When SnCu2Br6 in #148 (at 8 GPa) is calculated with HSE06+D3, the calculated band gap is 1.86 eV. When InTi2N in #160 is calculated with DFT-PBEsol, the lowest ω_opt(Γ) (< 0 if imaginary) is 96.14 cm⁻¹. When ThNBr in #129 is calculated with DFT (LDA) (remark: doubtful: it relaxed to a cell whose proportions differ from the given one's by over 8%), the volume is 19.9 Å3/atom. When ZrSe3 in #11 is calculated with r²SCAN+D3(BJ), the lowest ω_opt(Γ) (< 0 if imaginary) is 48.51 cm⁻¹. When Al3Mg3Sb3SO2 in #8 is calculated with DFT (LDA) (remark: doubtful: it includes the strain energy of another functional's geometry), the E_f is -1.07 eV atom⁻¹. We ran DFT (LDA) on YNi2Zn3 in P6/mmm and found that its DOS within ~0.2 eV of EF is 0.627 states/eV per atom. We ran revTPSS on LiMgN in #131 and found that its volume is 11.6 Å3/atom. When Ti3Ta3N4 in #99 is calculated with DFT (LDA), the DOS within ~0.2 eV of EF is 0.493 states/eV per atom. We ran r²SCAN+SOC on Sn8AuAgIr2 in #139 (+6.75% shear strain between [001] and [100]) and found that its DOS within ~0.4 eV of EF is 0.394 states/eV per atom, its strain energy is 7.394 meV/atom and its σ_shear is 1.455 GPa. We ran DFT-HSE06 on CdLa2O2 in #139 and found that its K0 is 55 GPa. When half-Heusler PtScSb (-3% biaxial strain in the (110) plane) is calculated with SCAN+rVV10, the strain energy is 32.70 meV/atom and the average in-plane stress (σxx + σyy)/2 (tensile > 0) is -8.676 GPa. When Sc2SiGeSe6 in R3 (-4.5% biaxial strain in the (0001) plane) is calculated with PBE0, the calculated band gap is 2.16 eV. We ran optB88-vdW on Ag2SI4 in #87 and found that its E_f is -0.34 eV atom⁻¹. When HgBe3Te4 in #215 (+1.5% biaxial strain in the (110) plane) is calculated with DFT (LDA) (remark: without LO-TO splitting), the highest phonon wavenumber at q = 0 (without LO–TO splitting) is 478 cm⁻¹. When NbScMg2O6 in #12 is calculated with HSE06+BSE, the n_BSE(589 nm) is 2.281. When InGaBAlP4 in #6 is calculated with DFT-r2SCAN, the volume is 19.3 Å3/atom. We ran DFT-r2SCAN on Cu4S3O in I-42m (at 7.5 GPa) and found that its dilatation ΔV/V is -7.217 %. As measured, Cu2ZnI4 (I-42m) has a band gap of 3.1 eV (film, optical absorption). We ran MS-B86bl on Cu2ZnI4 in P-42m and found that its calculated band gap is 1.57 eV. We ran DFT-PBEsol on Y2SeH4 in #166 and found that its Debye temperature from elastic wave velocities is 502.7 K. When Cd2Ba2P2O in #139 is calculated with DFT-PBEsol, the stiffness matrix element C33 is 79.77 GPa, the stiffness matrix element C44 is 16.42 GPa, the ν_VRH is 0.286, the speed of sound (longitudinal, polycrystalline) is 3.850 km s⁻¹, the isotropic aggregate VS is 2.108 km s⁻¹ and the Debye temperature from elastic wave velocities is 243.2 K. When InTaO4 in C2/m (+1.5% uniaxial strain along [010], other dimensions held) is calculated with DFT-r2SCAN, the static relative permittivity is 17.0. When WNbGe2Si2 in #12 is calculated with DFT-PBEsol (remark: without LO-TO splitting), the highest phonon wavenumber at q = 0 (without LO–TO splitting) is 349 cm⁻¹. When LiHSe in #9 is calculated with DFT-r2SCAN (remark: without LO-TO splitting), the highest phonon wavenumber at q = 0 (without LO–TO splitting) is 2363 cm⁻¹. When hexagonal MoP is calculated with DFT (LDA), the DOS within ~0.2 eV of EF is 0.381 states/eV per atom, the Fermi-surface average of vF is 6.348 10⁵ m/s, the direction-averaged Drude plasma frequency is 5.594 eV, the ab-plane unscreened plasma frequency is 5.297 eV, the free-carrier plasma energy in the c direction is 6.147 eV and the direction-averaged ρλ is 11.03 10⁻¹⁶ Ω m².